DFT results

(110)-oriented ordered In₀.₅Al₀.₅Bi surface [I4̄2d], 7.0 Å thin film | r²SCAN | average nearest-neighbor distance 2.791 angstrom | vertical distance between the film's topmost and bottommost nuclei 5.352 angstrom | smallest interatomic separation 2.736 angstrom
CuBSe2 [Pna21], (010) surface, 7.3 Å film | HLE16 | CBM depth below vacuum 4.46 eV
Hf2ZrFe [Cmc21] | SevenNet-0 (machine-learned potential) | K_0 99 GPa
scheelite-type LuVO₄ [I4₁/a], Pb incorporated on the vanadium sublattice (Pb_{V}), 1-in-4 replacement | r2SCAN+rVV10 | calculated largest spacing between adjacent energy levels near the Fermi level 2.677 eV | calculated energy separation between the highest filled and lowest empty states 0.000 eV; vs measured: undoped LuVO4 (I41/amd): band gap = 3.87 eV (luminescence excitation spectra)
ordered CoPTe₀.₇₅Se₀.₂₅ [Pc] | SevenNet-0 (machine-learned potential) | isotropic aggregate V_S 2.215 km/s | θ_D from elastic constants 292.9 K
Cd4HgS4Se [R3m], (11-20) surface, 8.3 Å film | Stillinger-Weber (force field) | E_surf 0.83 J m⁻²
Co₂Pt [Pnma] | MACE-MPA-0 (machine-learned potential) | cell volume per atom 12.7 Å^3/atom
(100)-oriented IrBiSb surface [P2₁/c], 12.2 Å thin film | SevenNet-0 (machine-learned potential) | E_surf 0.46 J m⁻²